DFT results

[MS0] Pb3FeNb2O9 (#164): net magnetization = 0.27 Bohr magnetons per atom
[PBEsol] CoPt (Pmma) (remark: not the ground state): net magnetization = 0.00 Bohr magnetons per atom [lab value: CoPt (tetragonal, P4/mmm): saturation moment per atom = 1.18 μB (low temperature)]
[HISS] AgMnO2 (#12), -1% isotropic strain within the (100) plane (remark: not the ground state): net magnetization = 1.00 Bohr magnetons per atom
[PBEsol] Ba2LaFeO6 (Fm-3m) (remark: not the ground state): net magnetization = 0.30 Bohr magnetons per atom
[B3LYP] ilmenite NiTiO3, under uniaxial strain of -1% in the [0001] direction (remark: not the ground state): net magnetization = 0.40 Bohr magnetons per atom [lab value: unstrained NiTiO3 (R-3): saturation moment per atom = 0.446 μB (in a saturating field, 1.5 K, pulsed-field magnetisation)]
[MS-B86bl] VMnSe2 (#115): net magnetization = 0.00 Bohr magnetons per atom
[WC] MnFe2Al3 (#123), at 8 GPa: net magnetization = 0.53 Bohr magnetons per atom
[PBEsol] perovskite YRuO3, +0.8% isotropic strain within the (010) plane: net magnetization = 0.18 Bohr magnetons per atom
[PBEsol+SOC] NbCo5 (#65): net magnetization = 0.85 Bohr magnetons per atom
[PBEsol] Ti4FeS4 (#87): net magnetization = 0.22 Bohr magnetons per atom
[r2SCAN] Ca4Pt2FeNiN2 (#139), +0.8% isotropic strain within the (001) plane: net magnetization = 0.20 Bohr magnetons per atom
[HISS] NaBVO4 (#82): net magnetization = 0.14 Bohr magnetons per atom
[r2SCAN] CrFeCoPb (#216): net magnetization = 1.36 Bohr magnetons per atom
[PBEsol] SrCu2F6 (#162), lattice fixed to that of SrNi2F6: net magnetization = 0.22 Bohr magnetons per atom
[PBEsol] LaEuPd6Au4 (#71): net magnetization = 0.56 Bohr magnetons per atom
[r2SCAN] Nb2VFe3Ir3Ni3 (#2) (remark: doubtful): net magnetization = 0.45 Bohr magnetons per atom